Simulation summary

| crystal | space group | case | theory | remark | calculated lowest direct bandgap [eV] | measured |
|---|---|---|---|---|---|---|
| CdPbSeTe | #25 | on the lattice of CdHgSeTe | PBE | - | 1.159 | - |
| rutile ZnF2 | P42/mnm | +1.6% uniaxial strain along [100], other dimensions held | HSE06@PBE | - | 6.086 | unstrained ZnF2 (P42/mnm): band gap = 7.0 eV |
| Cd<sub>2</sub>S<sub>3</sub>SeZn<sub>2</sub> | #156 | +1.5% uniaxial strain along [0001] | HSE06@PBE | - | 2.099 | - |
| PtSSe | - | nanosheet, -3% biaxial strain in its plane | LDA | - | 1.552 | - |
| NbO<sub>6</sub>Pb<sub>2</sub>Sc | #38 | -4.5% biaxial strain in the (100) plane | PBEsol | - | 2.599 | unstrained NbO6Pb2Sc (alloy, Pm-3m): band gap = 3.2 eV (optical absorption edge) |
| Janus SSeSn | - | - | r2SCAN | - | 1.634 | - |
| NbO<sub>2</sub>Se<sub>2</sub>Y | #115 | on the lattice of YNbO2S2 | HSE06 | - | 0.619 | - |
| magnesium metasilicate | #8 | - | LAK | - | 2.494 | MgSiO3 (enstatite, Pbca): band gap = 8.8 eV (300 K, normal-incidence specular reflectance) |
| SrGeO3 | R32 | at 20 GPa | LDA | - | 2.040 | SrGeO3 (cubic perovskite, Pm-3m) at ambient pressure: smallest direct gap = 3.5 eV |
| AlBiO<sub>4</sub> | #113 | on the lattice of AlNbO4 | HSE06 | - | 2.534 | - |
| SrAg4PbO4 | C2 | -1.5% biaxial strain in the (010) plane | LDA | - | 1.917 | - |
| AlAs<sub>3</sub>Ga<sub>2</sub> | #115 | +4.5% biaxial strain in the (110) plane | TPSS | - | 0.396 | - |
| GaIn<sub>3</sub>SSe<sub>3</sub> | - | nanosheet, +0.75% biaxial strain in its plane | HSE06@PBE | - | 2.440 | - |
| Se<sub>3</sub>TeW<sub>2</sub> | - | nanosheet, +2% biaxial strain in its plane | LDA (VWN) | - | 1.200 | - |
| half-Heusler HfNiSn | F-43m | - | GW (G0W0 from PBE) | - | 1.864 | - |
| alpha-quartz beryllium fluoride | - | +0.75% shear strain between [11-20] and [0001] | HSE06@PBE | - | 10.61 | - |
| BaTiSi3O9 | P-6c2 | +1% biaxial strain in the (10-10) plane, other dimensions held | r2SCANh | - | 4.573 | - |
| Ga<sub>4</sub>InP<sub>4</sub>Sb | #160 | - | r2SCAN | doubtful: the gap is so narrow that the bands may be crossed or inverted | 0.050 | - |
| delafossite AgLuO<sub>2</sub> | - | at 1.5 GPa | r2SCAN+D3(BJ) | - | 3.356 | - |
| sodium germanate | #36 | at 10 GPa | PBEsol | - | 3.492 | - |
| Bi<sub>2</sub>SeTe<sub>2</sub> | - | nanosheet, +2% uniaxial strain in its plane, at right angles to a shortest lattice vector, other dimensions held | HSE06@PBE | - | 1.680 | - |
| O<sub>5</sub>SbTa | #107 | - | PBE | - | 1.911 | - |
| niobium tetrachloride | #12 | - | HSE06@PBE | - | 1.948 | - |
| ScGeSbTe4 | R3m | +2% biaxial strain in the (0001) plane, other dimensions held | rVV10 | - | 0.350 | - |